Within TM, rhombohedral ordered NbGa0.5Al1.5 (R-3m) is found to have a volume of 15.4 Å³/atom. Within r²SCAN, Mg3Zn2O5 (C2/m) (-0.75% biaxial strain in the (010) plane) is found to have a volume of 9.4 Å³/atom. Within rev-vdW-DF2, Hf2GeN (P63/mmc) (-1.2% biaxial strain in the (0001) plane) is found to have a volume of 15.1 Å³/atom. cubic Co4N (Pm-3m) (biaxially strained by +1.6% in the (001) plane) was studied in GGA-PBEsol, where its volume equals 10.1 Å³/atom. Within PBEsol+D3, wurtzite BeO (at 6 GPa) is found to have a volume of 6.7 Å³/atom. In the lab, BeO (P63mc) at ambient pressure shows a volume of 6.90 Å³/atom (diffraction). Within GGA-PBEsol, orthorhombic Cd2Zn3S3Se2 (Imm2) (biaxially strained by +2% in the (010) plane) is found to have a volume of 23.1 Å³/atom. hexagonal RhIn (P6_3/mmc) was studied in GGA-PBEsol, where its volume equals 18.7 Å³/atom. In the lab, RhIn (Pm-3m) shows a volume of 16.32 Å³/atom (diffraction). tetragonal AgTlS2 (P-4m2) was studied in CAM-B3LYP, where its volume equals 25.9 Å³/atom. CuAl2-type Ta2Ni was studied in r2SCAN+SOC, where its volume equals 15.4 Å³/atom. When it is measured, the volume is 15.69 Å³/atom (diffraction). orthorhombic In4NAs3 (Pmm2) was studied in GGA-PBEsol, where its volume equals 24.4 Å³/atom. trigonal HfTaN (P3m1) was studied in TM, where its volume equals 14.2 Å³/atom. Within PET-MAD-S 1.6 (machine-learned potential), tetragonal MoPt3 (P4/mmm) is found to have a volume of 15.3 Å³/atom. Within r2SCAN+rVV10, rhombohedral Co3IrGeSi3 (R3) is found to have a volume of 11.6 Å³/atom. Within r²SCAN, CsSr2O6I (R-3) is found to have a volume of 17.9 Å³/atom. tetragonal Ga6P2As3Sb (P-4m2) (biaxially strained by +1% in the (001) plane) was studied in SevenNet-0 (machine-learned potential), where its volume equals 23.7 Å³/atom. Within HSE06, tetragonal PbCu2O2 (I4_1/amd) is found to have a volume of 15.2 Å³/atom. In experiments on PbCu2O2 (C2/c), the volume is 15.08 Å³/atom (diffraction).